Simulation summary

[PET-MAD-S 1.6 (machine-learned potential)] Au3AgSe2 [R-3m, no. 166]: E_f = 0.08 eV atom⁻¹
[r²SCAN+D3(BJ)] GaAl3AsSb3 [R3m] (remark: doubtful: it includes the strain energy of another functional's geometry): E_f = -0.27 eV atom⁻¹
[MACE-MPA-0+D3(BJ) (machine-learned potential)] YScO3 [P3m1]: E_f = -3.69 eV atom⁻¹
[SevenNet-0 (machine-learned potential)] BiZnMgI [P3m1, no. 156] (remark: doubtful: it relaxed to a cell whose proportions differ from the given one's by over 8%): E_f = -0.27 eV atom⁻¹
[PET-MAD-S 1.6+D3(BJ) (machine-learned potential)] As4SSe3I4 [Pm, no. 6]: E_f = -0.31 eV atom⁻¹
[SevenNet-l3i5 (machine-learned potential)] Al3Cu3Pt2 [P-6m2, no. 187]: E_f = -0.52 eV atom⁻¹
[DFT (PBEsol)] HfWO5 [I4mm]: E_f = -2.61 eV atom⁻¹
[PBE+U] Ru2EuCGe [Cmcm, no. 63]: E_f = -0.25 eV atom⁻¹
[PET-MAD-S 1.6 (machine-learned potential)] GeScInTe4 [Cccm, no. 66]: E_f = -0.57 eV atom⁻¹
[PET-MAD-S 1.6 (machine-learned potential)] Ga4PAsSb2 [P3m1, no. 156]: E_f = -0.29 eV atom⁻¹
[r2SCAN meta-GGA] tetragonal Al3Zr: E_f = -0.53 eV atom⁻¹ [experimental value: formation enthalpy = -196 kJ/mol (Knudsen effusion)]
[DFT (PBEsol)] Ta2O5 [I4/mmm, no. 139] (remark: doubtful: it includes the strain energy of another functional's geometry): E_f = -2.75 eV atom⁻¹ [experimental value: Ta2O5 (phase not stated): formation enthalpy = -489 kcal/mol, or -3.029 eV/atom (298 K)]
[DFT (PBE)] AlGa5N3Sb3 [R3, no. 146]: E_f = 0.09 eV atom⁻¹
[DFT (PBEsol)] LaNbO4 [P-4m2]: E_f = -2.94 eV atom⁻¹
[PET-OMAD-S (machine-learned potential)] Sn4SSeTe2 [Pm]: E_f = -0.34 eV atom⁻¹
[WC] MoWO6 [P21, no. 4]: E_f = -2.19 eV atom⁻¹
[r2SCAN meta-GGA] In5NAs4 [R3m, no. 160]: E_f = -0.19 eV atom⁻¹
[vdW-DF] Ga3In2As5 [C2, no. 5]: E_f = -0.32 eV atom⁻¹
[r2SCAN meta-GGA] Ni2RuTiSi8 [P2/m, no. 10]: E_f = -0.28 eV atom⁻¹
[PBE+D3(BJ)] TaWS2Se2 [P-6m2]: E_f = -0.82 eV atom⁻¹
[DFT (PBE)] FeCoMnNi [Pmmm] (remark: doubtful: it includes the strain energy of another functional's geometry): E_f = 0.08 eV atom⁻¹
[DFT (PBE)] NbTaSb2 [Imm2, no. 44]: E_f = 0.00 eV atom⁻¹
[PET-MAD-S 1.6+D3(BJ) (machine-learned potential)] LiAuBrI [P3m1, no. 156]: E_f = -0.83 eV atom⁻¹
[RPBE] In2AuCoLi4 [R3m, no. 160] (remark: doubtful: it includes the strain energy of another functional's geometry): E_f = -0.20 eV atom⁻¹